Computed values

| Crystal | Space group | Theory | Atomic volume [A^3/atom] | measured |
|---|---|---|---|---|
| Fe₂MnGa | #225 | vdW-DF2 | 12.2 | - |
| PtTe | #166 | r2SCAN0 | 23.0 | volume = 22.65 Å³/atom (diffraction) |
| InBr | Cmcm | r2SCAN+rVV10 | 31.1 | volume = 32.67 Å³/atom (diffraction) |
| antifluorite dimagnesium germanide | - | r2SCAN-L | 21.1 | - |
| α-bismuth orthotantalate | - | PBE0 | 13.9 | volume = 13.72 Å³/atom (diffraction) |
| B2 LaAg | - | PBE | 28.1 | volume = 26.58 Å³/atom (diffraction) |
| PrPt₂ | #227 | r2SCAN+D4 | 19.5 | volume = 19.09 Å³/atom (diffraction) |
| L12 CrPt₃ | - | SCAN | 14.4 | volume = 14.52 Å³/atom (diffraction) |
| Rb₂Cu₂TiS₄ | #132 | r2SCAN+rVV10 | 22.5 | volume = 22.95 Å³/atom (153 K, diffraction) |
| γ-caesium lead iodide | - | HSE06+D3 | 45.1 | volume = 44.51 Å³/atom (295 K, diffraction) |
| Cr₃B₄ | #71 | r2SCAN+rVV10 | 8.0 | volume = 8.20 Å³/atom (diffraction) |
| PrNi5 | P6/mmm | PBE+D3 | 13.8 | volume = 14.12 Å³/atom (diffraction) |
| pyrochlore Sn₂Ta₂O₇ | - | r2SCAN+rVV10 | 13.5 | volume = 13.04 Å³/atom (diffraction) |
| RbCuZrSe3 | Cmcm | PBE0 | 25.7 | - |
| Na₃Li(SO₄)₂·6H₂O | #161 | B3LYP | 10.0 | - |
| CaZn₂ | #74 | r2SCAN+rVV10 | 20.3 | - |